Experimentally, DyNiGe2 (Immm) has a volume of 18.22 Å³/atom (293 K, diffraction). DyNiGe2 (Immm) was studied in GGA-PBE, where its volume equals 17.7 Å³ per atom.
Within GGA-PBE, Sc3YN (Pm-3m) is found to have a volume of 20.1 Å³ per atom.
Within PET-OMat-S (machine-learned potential), Al3PAs2 (Imm2) is found to have a volume of 22.6 Å³ per atom.
Within DFT-LDA, β-InSe (P63/mmc) is found to have a volume of 28.4 Å³ per atom.
Measurements on NiTe (P63/mmc) find a volume of 18.15 Å³/atom (diffraction). Within GGA-PBE, NiAs-type nickel(II) telluride (P63/mmc) is found to have a volume of 18.8 Å³ per atom.
Within GGA-PBE, HfNb (R-3m) is found to have a volume of 20.4 Å³ per atom.
SnSiO4 (P21/c) (P = 7.5 GPa) was studied in PET-OMAD-S+D3(BJ) (machine-learned potential), where its volume equals 9.4 Å³ per atom.
CoNi2Ge6 (I4/mmm) was studied in GGA-PBE, where its volume equals 15.6 Å³ per atom.
Within SevenNet-0 (machine-learned potential), PbTi2SnO6 (P4/mmm) (P = 3 GPa) is found to have a volume of 12.2 Å³ per atom.
In the lab, unstrained CuZn (Pm-3m) shows a volume of 12.77 Å³/atom (diffraction). CuZn (R-3m) (+2.25% isotropic strain within the (0001) plane) was studied in MACE-MPA-0 (machine-learned potential), where its volume equals 13.5 Å³ per atom.
Within DFT-LDA, GeBi2Se2Te2 (Imm2) is found to have a volume of 29.4 Å³ per atom.
Within PET-MAD-S 1.6 (machine-learned potential), Al5PAs4 (I-4m2) is found to have a volume of 22.4 Å³ per atom.
MgSn3Zn2O6 (P3m1) was studied in SevenNet-0 (machine-learned potential), where its volume equals 16.4 Å³ per atom.
Experiment gives unstrained CdTe (F-43m) a volume of 34.01 Å³/atom (diffraction). zinc-blende CdTe (F-43m) (-1% uniaxial strain along [111]) was studied in MACE-MPA-0+D3(BJ) (machine-learned potential), where its volume equals 35.0 Å³ per atom.
Within GGA-PBEsol, Zn6S5Se (P3m1) is found to have a volume of 19.7 Å³ per atom.
SnGeN2 (Ima2) (-1% isotropic strain within the (001) plane) was studied in GGA-PBE, where its volume equals 14.1 Å³ per atom.
Within GGA-PBE, PdPBr (P212121) (-1.5% isotropic strain within the (100) plane) is found to have a volume of 21.4 Å³ per atom.
Within vdW-DF-C09, Ge3Pb5O8 (Imm2) is found to have a volume of 17.8 Å³ per atom.
Within r²SCAN, TiTaC (P3m1) is found to have a volume of 13.4 Å³ per atom.
Within r²SCAN, SnSi2Ge3 (I-4m2) is found to have a volume of 23.6 Å³ per atom.
LaCu2PS2 (I4/mmm) was studied in GGA-PBEsol, where its volume equals 21.9 Å³ per atom.
BiSbS2 (P3m1) was studied in PET-OMat-S+D3(BJ) (machine-learned potential), where its volume equals 26.0 Å³ per atom.
Experimentally, Mg2SiO4 (Pnma) at ambient pressure has a volume of 10.37 Å³/atom (295 K, diffraction). alpha-magnesium orthosilicate (P = 7.5 GPa) was studied in rigid-ion Morse (force field), where its volume equals 10.0 Å³ per atom.
MgCo2Sn2S2 (C2/m) (-3% isotropic strain within the (001) plane) was studied in GGA-PBE, where its volume equals 17.1 Å³ per atom.
TaNbO5 (P2/m) (+0.75% isotropic strain within the (001) plane) was studied in MACE-MPA-0 (machine-learned potential) (remark: doubtful: it relaxed to a cell whose proportions differ from the given one's by over 8%), where its volume equals 17.7 Å³ per atom.
As measured, unstrained InN (P63mc) has a volume of 15.39 Å³/atom (diffraction). wurtzite indium nitride (P63mc) (uniaxial strain ∥ [0001]: +0.8%) was studied in GFN1-xTB (tight binding), where its volume equals 17.5 Å³ per atom.
Within PET-MAD-S 1.6 (machine-learned potential), half-Heusler LiAuSb (uniaxial strain ∥ [110]: +1.5%) is found to have a volume of 21.6 Å³ per atom.
Within GFN1-xTB (tight binding), AlGa2P3 (Imm2) (P = 8 GPa) is found to have a volume of 20.1 Å³ per atom.
Measurements on InSb (F-43m) find a volume of 34.12 Å³/atom (diffraction). wurtzite InSb (P63mc) was studied in GGA-PBE, where its volume equals 36.5 Å³ per atom.
Within vdW-DF-cx, Sn2ZnTe3 (P-3m1) is found to have a volume of 29.2 Å³ per atom.
In experiments on SnO2 (P42/mnm), the volume is 11.97 Å³/atom (diffraction). Within CHGNet 0.3.0 (machine-learned potential), rutile SnO2 (P42/mnm) is found to have a volume of 12.6 Å³ per atom.
Within GGA-PBE, TaMnCoAl (F-43m) (uniaxial strain ∥ [110]: -0.75%) is found to have a volume of 13.1 Å³ per atom.